PBEsol run on ordered Ge₀.₂₅Si₀.₇₅ (P3m1, trigonal), under an applied pressure of 1 GPa (remark: doubtful: the gap is so narrow that the bands may be inverted) finished: electron band mass = 0.27 mₑ
r²SCAN run on Heusler MnAu₂Al (remark: without LO-TO splitting) finished: top zone-centre optical mode = 207 cm^-1
PBEsol run on In₃AlGaP₅ (Cm, monoclinic) finished: ⟨dNN⟩ (P site, 4-fold coordination) = 2.472 Å
PBEsol run on ScGaAl2N4 (P-42m) finished: static dielectric constant κ = 10.4
PBE+U run on ordered FeS₀.₅Te₀.₅, sheet (remark: doubtful: a missing or small moment may come from starting with too little spin, or none) finished: D(E) averaged from about 0.2 eV below to about 0.2 eV above EF = 0.729 states/eV per atom
HSE06 run on ZrSiO₄ (I-4m2, tetragonal) finished: calculated band gap = 5.02 eV [experiment: ZrSiO4 (phase not stated): band gap = 6.5 eV (approximate)]
GW (G0W0 from PBE) run on w-BN, ε_biax = +0.75% in the (0001) plane finished: calculated direct gap Eg,dir = 10.06 eV [experiment: BN (hexagonal (layered), P63/mmc): smallest direct gap = 6.42 eV (film, 300 K, photocurrent excitation spectroscopy)]
PBE run on W₃Se₅S, sheet, under an in-plane biaxial strain of +0.5% (remark: doubtful) finished: IP = 5.11 eV